At the rev-vdW-DF2 level, BiSb3SeTe5 (Cm) (biaxial ε_∥ = -2%, (001) plane) (remark: doubtful: it relaxed to a cell whose proportions differ from the given one's by over 8%) shows a theoretical minimum direct band gap of 0.121 eV.
According to HSE06@PBE, ordered GaP0.625As0.375 (Pm) (biaxial ε_∥ = +0.5%, (100) plane) has a theoretical minimum direct band gap of 1.651 eV.
According to HSE06@PBE, hafnia (HfO2) (P-3m1) (shear strain of +3.6% between the [11-20] and [0001] directions) has a theoretical minimum direct band gap of 6.708 eV. Experiment gives unstrained HfO2 (phase not stated) a smallest direct gap of 5.9 eV.
According to HSEsol, epsilon-iron monosilicide (P213) (remark: doubtful: the step to a band edge, which was taken from another method's bands, may not hold here) has a theoretical minimum direct band gap of 1.338 eV. Experimentally, it has a smallest direct gap of 0.07 eV (cubic FeSi (B20), single crystal, 7 K, spectroscopic ellipsometry).
According to PBEsol, AlGaSc2O6 (P-6m2) (biaxial ε_∥ = -1.2%, (11-20) plane) has a theoretical minimum direct band gap of 3.478 eV.
According to PBEsol, In3GaAl2N6 (Cm) (-2.4% biaxial strain in the (001) plane) has a theoretical minimum direct band gap of 0.859 eV.
At the PBE level, Na4K4SiGe3As8 (C2) (biaxial ε_∥ = -2.4%, (001) plane) shows a theoretical minimum direct band gap of 0.763 eV.
At the HSE06 level, alpha-SnBaP2O8 (-3% uniaxial strain parallel to [010]) shows a theoretical minimum direct band gap of 5.712 eV. Experimentally, unstrained SnBaP2O8 (C2/m) has an optical gap of 3.65 eV (UV absorption edge, UV-Vis absorption).
At the LAK level, W3MoSe8 (Pmm2) shows a theoretical minimum direct band gap of 1.315 eV.
According to PBE, ordered Mg0.5Zn0.5O (R-3m) (+2% biaxial strain parallel to (0001), zero out-of-plane strain) has a theoretical minimum direct band gap of 1.889 eV. In the lab, Mg0.5Zn0.5O (alloy, P63mc) shows a band gap of 4.5 eV (film).
According to GW (G0W0 from PBE), GeSi3O8 (Immm) has a theoretical minimum direct band gap of 5.983 eV.
At the PBE0@PBE level, SnSiSSe3 (P3m1) shows a theoretical minimum direct band gap of 2.406 eV.
At the PBE level, Pb2ZrHfO6 (P4/mmm) shows a theoretical minimum direct band gap of 2.363 eV.
According to rVV10, GaB3N2As2 (Pmm2) (at 4 GPa) has a theoretical minimum direct band gap of 0.846 eV.
According to PBEsol, SnSrN2 (P4/nmm) has a theoretical minimum direct band gap of 0.726 eV.
According to vdW-DF-cx, 2H-zinc selenide (biaxial ε_∥ = +2%, (0001) plane) has a theoretical minimum direct band gap of 1.238 eV. As measured, unstrained ZnSe (wurtzite, P63mc) has a band gap of 2.8 eV (0 K, direct).
At the PBE level, SnHgBa4S6 (P-3m1) shows a theoretical minimum direct band gap of 1.145 eV.
According to r2SCANh+SOC, ThO2 (Fm-3m) (+1% biaxial strain in the (001) plane) has a theoretical minimum direct band gap of 5.833 eV. Experiment gives unstrained ThO2 (Fm-3m) a band gap of 5.75 eV.
According to PBEsol, wurtzite magnesium telluride (biaxial ε_∥ = -1.2%, (0001) plane) has a theoretical minimum direct band gap of 2.393 eV. In the lab, unstrained MgTe (β, wurtzite, P63mc) shows a band gap of 3.49 eV (direct).
According to HSE06@PBE, AlGa2InS6 (Cm) has a theoretical minimum direct band gap of 2.224 eV.
At the HSE06@PBE level, an atomically thin sheet of ordered MoS0.5Se1.5 (biaxial in-plane strain ε = +2.25%) shows a theoretical minimum direct band gap of 1.918 eV.
According to PBE0@PBE, wurtzite cadmium sulphide (P63mc) has a theoretical minimum direct band gap of 2.691 eV. Experimentally, CdS (P63mc) has a band gap of 2.42 eV (hexagonal).
According to PBEsol, Pd3Na2Se4 (Fddd) has a theoretical minimum direct band gap of 0.563 eV.
At the r2SCAN+D3(BJ) level, B2NP (Amm2) shows a theoretical minimum direct band gap of 1.395 eV.